orthorhombic La3Ag2NiGa2Sn (space group #38)
functional: SevenNet-l3i5 (machine-learned potential)
transverse acoustic velocity v_T in polycrystalline form: 1.409 km/s
Debye temperature from elastic wave velocities: 164.0 K

orthorhombic Mn3P (001) surface (space group #63), 6.9 Å thick
functional: r²SCAN
remark: not the ground state
surface energy per unit area: 1.22 J/m²

rhombohedral Ba2La2ZnW2O12 (space group #148), Ta(W) center, 1 out of 4
functional: HSE
calculated largest energy gap near the Fermi level: 4.255 eV
total spin moment per cell: 1 Bohr magnetons
largest single-site spin moment (m_max): 0.183 Bohr magnetons
lab value: undoped Ba2La2ZnW2O12 (R-3): band gap 3.75 eV (powder, diffuse reflectance)

triclinic BaBi2F12 (space group #2), V(F)[0] center (site 5 of 6), 30 atoms/cell
functional: SCAN0
total spin moment per cell: 1 Bohr magnetons
largest single-site spin moment (m_max): 0.229 Bohr magnetons

cadmium dichloride, 2D sheet
functional: r²SCAN
electron affinity (EA): 3.73 eV

monoclinic Mg2Zn3S4Se (space group #8)
functional: GGA-PBEsol
hole conductivity effective mass (directional harmonic mean): 0.554 m_e
arithmetic mean of the Voigt and Reuss shear moduli: 25.24 GPa
modulus of elasticity (Hill average): 67.21 GPa
Hill-averaged Poisson ratio: 0.332
polycrystalline longitudinal elastic wave velocity v_l: 5.308 km/s

hexagonal Sc2SnN (11-20) surface (space group #194), 8.2 Å thick
functional: r²SCAN
surface energy per unit area: 1.51 J/m²

orthorhombic TiRh5 (100) surface (space group #65), 5.7 Å thick
functional: r²SCAN
average nearest-neighbor distance: 2.611 angstrom
height difference between the highest and lowest nuclei in the film: 3.714 angstrom
minimum nearest-neighbour distance: 2.555 angstrom

orthorhombic Ag3AsSe4 (100) surface (space group #31), 15.9 Å thick
functional: optB86b-vdW
remark: doubtful: it includes the strain energy of another functional's geometry
surface energy per unit area: 0.34 J/m²

tetragonal CaY2AlO (space group #123), V(Ca)[0] center, 30-atom supercell, elemental reference states
functional: r²SCAN
E_form: 0.69 eV

tetragonal Ba3TaSn2O9 (space group #123)
functional: r2SCAN+SOC
N(E) within ~0.4 eV of E_F: 0.105 states/eV per atom

thortveitite-type Sc2Ge2O7 (space group C2/m), V substituting for Ge, 1 in 6
functional: DD-RSH-CAM
calculated largest energy gap near the Fermi level: 6.263 eV
calculated gap between the highest occupied and lowest unoccupied levels: 6.263 eV
total spin moment per cell: 1 Bohr magnetons
largest single-site spin moment (m_max): 0.832 Bohr magnetons

monoclinic scandium sesquitelluride (010) surface (space group #12), 6.1 Å thick
functional: LDA
electron affinity (EA): 4.34 eV

CaLa3Pd12 (space group P4/mmm), neutral Pd vacancy (site 5 of 5), 32-atom cell
functional: GGA-PBEsol
N(E) within ~0.4 eV of E_F: 0.494 states/eV per atom

orthorhombic BeZnSe2 (110) surface (space group #31), 10.2 Å thick
functional: r²SCAN
electron affinity (EA): 3.56 eV

stannite Ag2CdGeSe4 (space group #121), Ni(Ag) center, 1 out of 10
functional: GGA-PBEsol
total spin moment per cell: 1.074 Bohr magnetons
largest single-site spin moment (m_max): 0.647 Bohr magnetons

Ti5Co3Al2 (space group P4/mmm), (110) surface, 8.1 Å film
functional: GGA-PBEsol
work function φ: 4.19 eV

monoclinic Au5Zn2 (001) surface (space group #15), 7.3 Å thick
functional: r²SCAN
average nearest-neighbor distance: 2.592 angstrom
height difference between the highest and lowest nuclei in the film: 5.540 angstrom
minimum nearest-neighbour distance: 2.529 angstrom

orthorhombic gersdorffite (nickel arsenide sulfide), (100) surface plane, 11.2 Å thick
functional: MS1
N(E) within ~0.2 eV of E_F: 0.442 states/eV per atom

monoclinic Li4Ba3Bi4 (space group #12), Sb(Bi) center (6-fold site), 1 out of 12
functional: MACE-MPA-0 (machine-learned potential)
substitutional energy: -0.26 eV

monoclinic Na5GaGe2 (space group #11), Pb(Ga) center, 1 out of 4
functional: GGA-PBEsol
N(E) within ~0.4 eV of E_F: 0.216 states/eV per atom

orthorhombic InAl4P2As3 (100) surface (space group #44), 6.0 Å thick
functional: GGA-PBEsol
remark: doubtful
work function φ: 5.10 eV

Sc4Pd2CuIn (space group R-3m), (10-10) surface, 5.4 Å film
functional: r²SCAN
N(E) within ~0.2 eV of E_F: 0.748 states/eV per atom

orthorhombic platinum dibismuthide (100) surface (space group #58), 11.2 Å thick
functional: GGA-PBEsol
N(E) within ~0.2 eV of E_F: 0.410 states/eV per atom